First-principles data

| Compound | Space group | measured | Functional | Mean atomic volume [Å^3/atom] |
|---|---|---|---|---|
| W2RuNi | I4/mmm, no. 139 | - | DFT-PBEsol | 14 |
| Ca6SSe3Te2 | C2/m, no. 12 | - | DFT-r2SCAN | 28 |
| InAu3 | Fm-3m, no. 225 | InAu3 (Pmmn): volume = 17.98 Å³/atom (diffraction) | PET-OMAD-S (machine-learned potential) | 18 |
| Sr6SSe3Te2 | C2/m, no. 12 | - | DFT-r2SCAN | 33 |
| Pt3SO3 | R-3c, no. 167 | - | DFT-PBEsol | 14 |
| PdZnF6 | R-3, no. 148 | volume = 12.10 Å³/atom (diffraction) | r2SCAN+D3(BJ) | 12 |
| Mg3ZnHf4N8 | C2 | - | DFT-r2SCAN | 14 |
| ZrPdGe | Pnma, no. 62 | - | DFT-PBEsol | 17 |
| Sc3InGaN5 | Imm2, no. 44 | - | r2SCAN+rVV10 | 11 |
| Ba3SrCa2O6 | P-62m, no. 189 | - | rigid-ion Morse (force field) | 18 |
| MgPd3Cu2 | P-3m1, no. 164 | - | PET-MAD-S 1.6 (machine-learned potential) | 14 |
| TaCrB4 | P6/mmm, no. 191 | - | DFT-PBEsol | 8 |